Q: What does DFT (PBEsol) give for a free-standing 2D crystal of W2SeTe3 (strained +0.75% along both in-plane axes)?
A: The average nearest-neighbour interatomic distance is 2.680 angstrom, the geometric thickness (center to center of the outermost atoms) is 4.146 angstrom, the shortest Te–X distance (X in the first shell) is 2.692 angstrom and the distance from Te to its farthest first-shell neighbor is 2.793 angstrom.

Q: What does PBE+D3(BJ) give for defect chalcopyrite ZnIn2Se4 (under biaxial strain of +2% in the (001) plane, other dimensions fixed)?
A: The calculated band gap is 1.05 eV.
In the lab, unstrained ZnIn2Se4 (I-4) shows a band gap of 1.82 eV.

Q: What does r2SCAN meta-GGA give for TaNb3 [Fm-3m] (on the lattice of TaW3)?
A: The DOS within ~0.2 eV of EF is 1.208 states/eV per atom and the average Fermi velocity is 6.116 10⁵ m/s.

Task: estimate the DFT (PBEsol) result for infinite-layer CaCuO2.
Answer: DOS within ~0.2 eV of EF 0.172 states/eV per atom and average Fermi velocity 6.748 10⁵ m/s

Q: What does DFT (PBEsol) give for KScCo2O6 [P4/mmm]?
A: The mass per unit volume is 4.906 g/cm3, the average nearest-neighbour interatomic distance is 1.972 angstrom, the a-axis lattice constant is 5.392 angstrom, the cell length c is 3.468 angstrom and the average distance from the Sc site to its 12 nearest neighbors is 2.478 angstrom.

Task: estimate the DFT (PBE) result for PdAg3 [#139] (-1.5% uniaxial deformation along [001]) (remark: without LO-TO splitting).
Answer: top zone-centre optical mode 176 cm⁻¹

Q: What does PBE+D3(BJ) give for TaWS2Se2 [P3m1]?
A: The a-axis lattice constant is 3.286 angstrom, the cell length c is 24.78 angstrom, the mass per unit volume is 8.412 g/cm3, the average nearest-neighbour interatomic distance is 2.491 angstrom, the shortest W–X distance (X in the first shell) is 2.425 angstrom and the distance from W to its farthest first-shell neighbor is 2.546 angstrom.

Task: estimate the PET-OMat-S (machine-learned potential) result for wurtzite InSb [#186] (+1.5% [0001]/[11-20] shear strain).
Answer: strain energy 0.378 meV/atom and σ_shear 0.229 GPa

Task: estimate the PBEsol+U result for ZnTiO3 [#74] (remark: doubtful).
Answer: effective mass of electrons 0.97 m_0

Task: estimate the r2SCAN meta-GGA result for RuSi2 [#225].
Answer: DOS within ~0.2 eV of EF 0.731 states/eV per atom

Q: What does DFT-LDA give for IrPtSi2 [#26] (+5.4% [010]/[100] shear strain)?
A: The DOS within ~0.2 eV of EF is 0.155 states/eV per atom.

Task: estimate the MACE-MPA-0+D3(BJ) (machine-learned potential) result for GeSiO4 [#46] (P = 3 GPa).
Answer: cell volume per atom 15.9 Å³/atom

Q: What does PET-OMat-S (machine-learned potential) give for AuCdSn2 [#164] ((10-10)-plane biaxial strain: +3%)?
A: The cell volume per atom is 27.4 Å³/atom.

Task: estimate the HSE06@PBE result for a sheet of GeSb2Se2Te2.
Answer: calculated band gap 0.86 eV

Task: estimate the CHGNet 0.3.0 (machine-learned potential) result for K2La2Zr3O10 [I4/mmm] (remark: without LO-TO splitting).
Answer: top zone-centre optical mode 732 cm⁻¹

Q: What does r2SCAN+rVV10 give for Li4CuCoO4 [#10]?
A: The highest spin moment of any atom is 2.152 Bohr magnetons.